Calculated properties

epsilon-iron monosilicide (space group P213, No. 198)
functional: BEEF-vdW
C33: 392 GPa
C44: 156 GPa
C66: 156 GPa
lab value: C44 139.2 GPa (single crystal, 6.5 K, ultrasonic pulse-echo)

AsRb3S11Ta2 (space group Cc, No. 9)
functional: PBE0
atomic volume: 28 Å³ per atom
lab value: volume 25.67 Å³/atom (100 K, diffraction)